Computed values

formula & space group & theory & mean atomic volume [Å3/atom] & observed \\
\hline
D022 NbNi$_{3}$ & - & SevenNet-l3i5 (machine-learned potential) & 12.4 & volume = 12.14 Å³/atom (diffraction) \\
Hf$_{4}$Nb$_{4}$InSn & Cmmm & LDA & 19.1 & - \\
YCd2SbO6 & R3 & HISS & 12.9 & - \\
Ti$_{4}$GaGe & P-6m2 & HSE & 15.7 & - \\